Calculated properties

Task: estimate the PBE result for hexagonal Ni2CdPb (space group P-6m2).
Answer: cell volume per atom 18.3 Å^3/atom

Task: estimate the r2SCAN+D3(BJ) result for rhombohedral Bi2Te3 (space group R-3m).
Answer: cell volume per atom 34.9 Å^3/atom
When it is measured, the volume is 33.95 Å³/atom (diffraction).

Q: What does PBEsol give for monoclinic GeHfSiO6 (space group P2)?
A: The cell volume per atom is 18.0 Å^3/atom.

Q: What does GFN1-xTB (tight binding) give for tetragonal In3AsP2 (space group P4mm)?
A: The cell volume per atom is 20.2 Å^3/atom.

Q: What does PET-OMat-S (machine-learned potential) give for tetragonal Nb2VCN2 (space group I4/mmm)?
A: The cell volume per atom is 10.6 Å^3/atom.

Task: estimate the r2SCAN+D4 result for B1 magnesia.
Answer: cell volume per atom 9.2 Å^3/atom
In the lab, MgO (Fm-3m) shows a volume of 9.34 Å³/atom (300 K, diffraction).

Q: What does PBEsol give for monoclinic InGaO3 (space group C2/m)?
A: The cell volume per atom is 12.4 Å^3/atom.
Experiment gives InGaO3 (P63/mmc) a volume of 11.42 Å³/atom (diffraction).

Q: What does PBEsol give for tetragonal Cs2AgInBr2Cl4 (space group I4/mmm)?
A: The cell volume per atom is 29.5 Å^3/atom.

Q: What does r2SCAN give for trigonal ordered CdSe0.5Te0.5 (space group P3m1)?
A: The cell volume per atom is 32.0 Å^3/atom.

Task: estimate the PBE result for orthorhombic In3AlP3Sb (space group Amm2).
Answer: cell volume per atom 27.1 Å^3/atom

Task: estimate the PBEsol result for CaZn2P2 (space group C2/m).
Answer: cell volume per atom 18.5 Å^3/atom
In experiments on CaZn2P2 (P-3m1), the volume is 19.31 Å³/atom (diffraction).

Q: What does PBEsol give for trigonal TaNbN (space group P31m)?
A: The cell volume per atom is 13.1 Å^3/atom.

Q: What does Stillinger-Weber (force field) give for tetragonal ordered Hg0.5Zn0.5Te (space group P-4m2)?
A: The cell volume per atom is 30.9 Å^3/atom.

Task: estimate the PBEsol result for orthorhombic ZrGeTe4 (space group Cmc21).
Answer: cell volume per atom 28.5 Å^3/atom
When it is measured, the volume is 29.04 Å³/atom (150 K, diffraction).

Q: What does PBEsol give for orthorhombic Cs4AgAu3O4 (space group Fmm2)?
A: The cell volume per atom is 26.1 Å^3/atom.

Q: What does GFN1-xTB (tight binding) give for zinc-blende InAs (space group F-43m)?
A: The cell volume per atom is 28.2 Å^3/atom.
In the lab, it shows a volume of 27.79 Å³/atom (diffraction).